We ran WC on Mn₂Fe₅Pt (P4mm) and found that its total magnetic moment per atom is 1.94 μB/atom.

We ran revTPSS on Ni₂Cu (P-3m1) and found that its total magnetic moment per atom is 0.32 μB/atom.

When CrB-type MnB (-1.6% biaxial strain in the (010) plane) is calculated with vdW-DF2, the total magnetic moment per atom is 0.70 μB/atom. Experimentally, unstrained MnB (Cmcm) has a saturation moment per atom of 0.77 μB (10 K, vibrating-sample magnetometry).

We ran DFT-PBEsol on VAg₄ (C2/m) and found that its total magnetic moment per atom is 0.00 μB/atom.

When WCo₄ (I4/m) is calculated with DFT-r2SCAN, the total magnetic moment per atom is 1.07 μB/atom.

We ran DFT-r2SCAN on Ag₄Ni₅ (I4/mmm) and found that its total magnetic moment per atom is 0.35 μB/atom.

When Tm₃PbC (Pm-3m) is calculated with DFT-r2SCAN, the total magnetic moment per atom is 1.01 μB/atom.

When Hf₂ReMn₃ (R-3m) is calculated with optB86b-vdW, the total magnetic moment per atom is 0.49 μB/atom.

When MnFe₂Si (Fm-3m) (-1.5% biaxial strain in the (001) plane) is calculated with DFT-r2SCAN, the total magnetic moment per atom is 0.75 μB/atom. Experimentally, unstrained MnFe2Si (Fm-3m) has a saturation moment per atom of 0.625 μB (isothermal magnetization at 100 K).

When SrMnIrAs₂ (F222) (+1.6% uniaxial strain along [001], other dimensions held) is calculated with DFT-PBEsol, the total magnetic moment per atom is 0.00 μB/atom.

When NdBiO₂Te (P2₁/m) is calculated with DFT-HSE06, the total magnetic moment per atom is 0.60 μB/atom.

We ran TM on Ti₃MoCo₄ (R-3m) (remark: doubtful) and found that its total magnetic moment per atom is 0.19 μB/atom.